DFT results

marcasite-type ruthenium diphosphide (space group Pnnm, orthorhombic) was studied in BEEF-vdW, where its length of lattice vector a equals 5.147 angstrom, its unit-cell edge length b equals 5.936 angstrom and its c equals 2.905 angstrom. When RuP2 (Pnnm) is measured, a = 5.117, b = 5.891, c = 2.871 Å (diffraction, on the paper's own axes).
fluorite-type cobalt disilicide (space group Fm3̄m, cubic) was studied in HSE06+D3, where its length of lattice vector a equals 5.236 angstrom. Measurements on it find a = 5.364 Å (cubic).
monoclinic NaAsS₂ (space group P2₁/c, monoclinic) (on the r2SCAN structure) was studied in HSE06, where its calculated bandgap equals 2.0 eV. In the lab, it shows a band gap of 2.23 eV.
Within B3LYP, KEuSiS4 (space group P21) is found to have a net spin moment of 0.9 μ_B/atom.
CrB-type yttrium monosilicide was studied in HSEsol, where its length of lattice vector a equals 4.246 angstrom, its unit-cell edge length b equals 10.473 angstrom and its c equals 3.793 angstrom. In the lab, YSi (Cmcm) shows a = 4.25, c = 3.83 Å (on the paper's own axes).
cubic Ru₂VSi (space group Fm3̄m, cubic) was studied in revPBE (remark: in its own antiferromagnetic order), where its net spin moment equals 0.0 μ_B/atom.
Mg7Si4O14(OH)2 (space group C2) was studied in r²SCAN+D4, where its length of lattice vector a equals 10.162 angstrom, its unit-cell edge length b equals 11.568 angstrom, its c equals 5.654 angstrom and its β equals 126.41 deg.
cubic iridium triantimonide (IrSb₃) (space group Im3̄, cubic) was studied in PBE+D3, where its longitudinal sound velocity equals 4.55 km s⁻¹, its transverse sound velocity vt equals 2.61 km s⁻¹ and its characteristic Debye temperature Θ equals 294 K. Experimentally, IrSb3 (Im-3) has a longitudinal speed of sound of 4675 m/s, or 4.675 km/s (skutterudite, 298 K, ultrasonic), a transverse speed of sound of 2.717 km/s (skutterudite, 298 K, ultrasonic) and a Debye temperature of 303 K (skutterudite).
kosmochlor (NaCrSi₂O₆) was studied in r2SCAN, where its average volume per atom equals 10 A^3/atom. Experiment gives it a volume of 10.50 Å³/atom (297 K, diffraction).
Within r2SCAN, trigonal rubidium iron molybdate (RbFeMo₂O₈) (space group P3̄m1, trigonal) (remark: in its own antiferromagnetic order) is found to have a net spin moment of 0.0 μ_B/atom.
Within OFR2, monoclinic cobalt diphosphide (CoP₂) (space group P2₁/c, monoclinic) is found to have a formation energy of -0.6 eV per atom.
cubic aluminum phosphide was studied in B3LYP, where its characteristic Debye temperature Θ equals 581 K. Measurements on it find a Debye temperature of 687 K (300 K).
orthorhombic barium nickel fluoride (BaNiF₄) (space group Cmc2₁, orthorhombic) was studied in PBE+D3, where its low-frequency dielectric constant equals 12.
Within r²SCAN0, orthorhombic Ba₂InSbSe₅ (space group Cmc2₁, orthorhombic) (on the r2SCAN+rVV10 structure) is found to have a calculated bandgap of 2.3 eV. Experimentally, Ba2InSbSe5 (Cmc21) has a band gap of 1.92 eV (powder).
Within PBE0, rock-salt NbC (space group Fm-3m) (remark: the same as its TO mode, since it is a metal in this method) is found to have a LO phonon frequency at Γ of 549 cm-1.
orthorhombic vanadium(III) oxychloride (VOCl) (space group Pmmn, orthorhombic) was studied in r2SCAN, where its length of lattice vector a equals 3.311 angstrom, its unit-cell edge length b equals 3.765 angstrom and its c equals 8.284 angstrom. In experiments on it, a = 3.3, b = 3.78, c = 7.91 Å (diffraction, on the paper's own axes).